Calculated properties

TeO2 (space group P4_32_12) was studied in DFT-r2SCAN, where its calculated widest band gap in the vicinity of the Fermi level equals 3.150 eV and its calculated gap between the highest occupied and lowest unoccupied levels equals 3.150 eV. As measured, TeO2 (P43212) has a band gap of 3.69 eV (powder, 295 K, diffuse reflectance).
Within DFT-HSE06, a free-standing 2D crystal of BiSbSe2Te (space group R3m) (layer number N = 1) is found to have a calculated minimum direct band gap of 1.557 eV. As measured, bulk BiSbSe2Te (tetradymite solid solution, R-3m) has a band gap of 0.3 eV (77 K, scanning tunneling spectroscopy).